Calculated properties

Task: estimate the r²SCAN+SOC result for Cu2Sc3Zn (P4/mmm, No. 123).
Answer: DOS within ~0.2 eV of EF 0.628 states/eV per atom

Task: estimate the hybrid DFT (HSE06) result for CaF2 (Pnnm).
Answer: calculated band gap 8.9 eV
When CaF2 (Fm-3m) is measured, the band gap is 12.0 eV.

Task: estimate the DFT (r2SCAN) result for Al3Ga2N3P2 (R3m, No. 160).
Answer: DOS within ~0.2 eV of EF 0.052 states/eV per atom

Task: estimate the RPA@r²SCAN result for Cu2InPd4Sn (Cmmm, No. 65).
Answer: formation enthalpy -0.5 eV/atom

Q: What does r²SCAN+D3(BJ) give for Mo3Se8W (P-6m2, No. 187) (+1.5% strain along [11-20], no Poisson relaxation)?
A: The average nearest-neighbor distance ⟨dNN⟩ is 2.524 angstrom, the d_min(Mo–first shell) is 2.523 angstrom and the first-shell Mo bond distance (max.) is 2.534 angstrom.

Q: What does PET-OMat-S (machine-learned potential) give for Hg2SeTe (R3m) (+3% biaxial strain in the (11-20) plane)?
A: The strain energy is 11.82 meV atom⁻¹ and the direction-averaged in-plane stress σip (positive for tension) is 1.794 GPa.

Q: What does hybrid DFT (HSE06) give for O4SnTi (I4_1/amd, No. 141) (cell parameters taken from HfSnO4)?
A: The lowest q = 0 optical phonon frequency ν_opt (minus sign if imaginary) is -139.0 cm-1.

Task: estimate the DSH result for BaGeF6 (R-3m) (on the lattice of BaSiF6).
Answer: calculated band gap 12.5 eV

Q: What does DFT-PBEsol give for AlCdPS (R3m, No. 160)?
A: The cell volume per atom is 22 A^3/atom.

Task: estimate the DFT-PBEsol result for tetragonal PbTiO3 (P4mm) (+2% uniaxial strain along [100], other dimensions held).
Answer: strain energy 3.593 meV atom⁻¹ and uniaxial stress (tension positive) 4.401 GPa

Task: estimate the DFT-PBEsol result for F5GaLi2 (P4/mmm, No. 123).
Answer: calculated lowest direct band-gap energy E_dir 5.111 eV

Task: estimate the DFT-PBEsol result for Ca2LaTaO6 (C2/m).
Answer: cell volume per atom 14 A^3/atom

Q: What does mTASK give for AsB3O6 (C2, No. 5)?
A: The hole conductivity effective mass (directional harmonic mean) is 3.630 m_e.

Q: What does DFT (LDA) give for Fr2KLuI6 (Fm-3m)?
A: The calculated lowest direct band-gap energy E_dir is 3.260 eV.

Q: What does r²SCAN+rVV10 give for Mg5Te6Zn (P-31m, No. 162) (-1% uniaxial deformation along [0001])?
A: The calculated lowest direct band-gap energy E_dir is 0.227 eV.

Q: What does LDA (VWN) give for FTi (R-3m, No. 166) (ε_biax = +2% in the (0001) plane)?
A: The calculated band gap is 0.0 eV.

Q: What does DFT (r2SCAN) give for GeHf2 (I4/mcm, No. 140)?
A: The cell volume per atom is 19 A^3/atom.

Task: estimate the TM result for B11 AgTi (P4/nmm, No. 129) (remark: doubtful).
Answer: Fermi-surface average of vF 4.219 10⁵ m/s

Task: estimate the DFT (LDA) result for NbO (Pm-3m, No. 221) (-1% uniaxial deformation along [111]).
Answer: cell volume per atom 12 A^3/atom
Measurements on unstrained NbO (Pm-3m) find a volume of 12.44 Å³/atom (diffraction).

Task: estimate the DFT-PBEsol result for Ca2CdC3N6 (C2/m) (remark: doubtful: it relaxed to a cell whose proportions differ from the given one's by over 8%).
Answer: calculated band gap 2.9 eV

Task: estimate the DFT (r2SCAN) result for TiO2 (Pna21) (remark: without LO-TO splitting).
Answer: highest-frequency Γ mode without LO–TO splitting 1010 cm-1
Experimentally, TiO2 (rutile, P42/mnm) has a highest zone-centre phonon of 826 cm⁻¹ (Raman).

Q: What does DFT-PBEsol give for L12 Ni3Mn (Pm-3m) (on the lattice of Ni3Pd)?
A: The net magnetization is 1.2 Bohr magnetons per atom.
In the lab, unstrained Ni3Mn (Cu3Au type, Pm-3m) shows a saturation moment per atom of 1.1 μB (0 K, ordered state).

Task: estimate the DD-r²SCANH+SOC result for AlGaTa2O8 (Cm).
Answer: calculated band gap 6.9 eV

Task: estimate the AM05 result for Mg3Te4Zn (P-43m, No. 215).
Answer: cell volume per atom 32 A^3/atom

Q: What does PET-OMAD-S (machine-learned potential) give for Ga5InP6 (P31m, No. 157)?
A: The formation enthalpy is -0.4 eV/atom.

Q: What does HISS give for Br6CsIn2Y (R3, No. 146)?
A: The elastic tensor component C33 is 12.21 GPa, the elastic tensor component C44 is 4.29 GPa, the maximum phonon frequency at Γ (simulation cell) is 183.0 cm-1, the ν_VRH is 0.424, the longitudinal wave velocity of the polycrystalline aggregate is 1.958 km s⁻¹ and the vt (polycrystal) is 0.709 km s⁻¹.

Q: What does HSE06+D3 give for TiSHI (R3m)?
A: The cell volume per atom is 17 A^3/atom.

Q: What does hybrid DFT (HSE06) give for InSn (Pmmn, No. 59) (remark: doubtful)?
A: The Fermi-surface average of vF is 10.42 10⁵ m/s.

Task: estimate the vdW-DF3-opt1 result for AlGa5N6 (C222, No. 21).
Answer: calculated band gap 2.1 eV

Q: What does DFT-PBEsol give for AlIr2YZr (I-4m2, No. 119) (remark: without LO-TO splitting)?
A: The highest-frequency Γ mode without LO–TO splitting is 340 cm-1.

Task: estimate the hybrid DFT (HSE06) result for Al2Ga3In3Sb8 (R3m, No. 160).
Answer: calculated band gap 0.4 eV

Task: estimate the DFT (r2SCAN) result for Ag2GePbSr (Imm2, No. 44) (cell parameters taken from SrAg2GaGe) (remark: without LO-TO splitting).
Answer: highest-frequency Γ mode without LO–TO splitting 262 cm-1